First-principles data

With PBEsol+D3, we obtain for MgSF (space group No. 12) (remark: doubtful: the gap is so narrow that the bands may be crossed or inverted) a calculated band gap of 0.03 eV.
With TM, we obtain for PbAlHf4 (space group No. 97) a volume of 21.1 Å³ per atom.
Calculations on LaLi2AgP2 (space group No. 164) (-1.5% [0001] uniaxial strain) with PET-MAD-S 1.6 (machine-learned potential) yield an energy relative to the unstrained cell of 1.320 meV/atom and a uniaxial stress, positive in tension of -1.600 GPa.
Calculations on ZnS (space group No. 160) (+1.5% equibiaxial strain in (0001)) with PBEsol yield a volume of 19.6 Å³ per atom. Experiment gives unstrained ZnS (8-layer polytype, P63mc) a volume of 19.71 Å³/atom (diffraction).